Formula & Symmetry & System & expt. & Functional & Result \\
\hline
Chevrel-phase Mo$_3$Te$_4$ & - & under biaxial strain of -0.8% in the (11$\bar{2}$0) plane & unstrained Mo3Te4 (R-3): volume 24.94 Å³/atom (293 K, diffraction) & HSE06 & cell volume per atom 25.6 Å³/atom \\
Cs2LiNF6 & Fm-3m & at 3 GPa & - & r2SCAN & conduction-band effective mass 1.89 m_e \\
YRh$_2$GaGe & P4/nmm & - & - & PBEsol+DMFT & largest long-lived d-shell local moment in the paramagnetic state 0.042 Bohr magnetons; largest instantaneous d-shell magnetic moment 1.190 Bohr magnetons; m*/m$_{band}$ 1.043 \\
ScIn$_2$AlN$_4$ & P4/mmm & - & - & PBEsol & bulk modulus 201 GPa \\